First-principles data

Within HSE, B-type Sc2O3 [C2/m] (-0.75% uniaxial strain along [001]) is found to have a calculated direct band gap of 5.532 eV. Measurements on unstrained Sc2O3 (bixbyite, Ia-3) find a band gap of 6.3 eV.

Within rVV10, NiPtAl2 [P4/mmm, tetragonal] (+0.8% uniaxial strain along [001]) is found to have a lowest zone-center optical phonon frequency (negative if imaginary) of 92.63 cm⁻¹.

Within r2SCAN+SOC, gurimite (barium orthovanadate) (-1% biaxial strain in the (0001) plane) is found to have an average volume per atom of 15.7 Å³ per atom. When unstrained Ba3V2O8 (R-3m) is measured, the volume is 15.79 Å³/atom (diffraction).

Within HLE17, Mg2GeO4 (magnesium orthogermanate) [P-3m1, trigonal] is found to have a CBM effective mass of 0.46 m_0.

Bi2S3 (bismuth sulfide) [R-3c, rhombohedral] (+1.6% uniaxial strain along [0001]) was studied in SOGGA, where its average volume per atom equals 27.0 Å³ per atom. In the lab, unstrained Bi2S3 (Pnma) shows a volume of 25.11 Å³/atom (diffraction).

Within GGA-PBEsol, SrSnN2 [I-42d, tetragonal] is found to have an average volume per atom of 16.8 Å³ per atom.

Cu3Ge [Pm-3m] was studied in WC, where its ΔHf equals 0.01 eV/atom.

Within GGA-PBEsol, Sc3CoCu2 [P2/m, monoclinic] is found to have an average volume per atom of 15.9 Å³ per atom.

RbCO3 [R-3c, rhombohedral] was studied in HSE, where its calculated band-gap energy equals 0.00 eV.

Within LAK, ordered K1.5Rb0.5S [P-4m2, tetragonal] (at 0.5 GPa) is found to have an average volume per atom of 34.2 Å³ per atom.

Ba2InO3F [P4/nmm, tetragonal] (+2% biaxial strain in the (001) plane) was studied in WC, where its average volume per atom equals 17.6 Å³ per atom.

alpha-zirconium [P6_3/mmc, hexagonal] was studied in optB88-vdW, where its ρλ figure of merit for basal-plane transport equals 15.49 10⁻¹⁶ Ω m² and its ρ × λ parallel to the c axis equals 10.78 10⁻¹⁶ Ω m².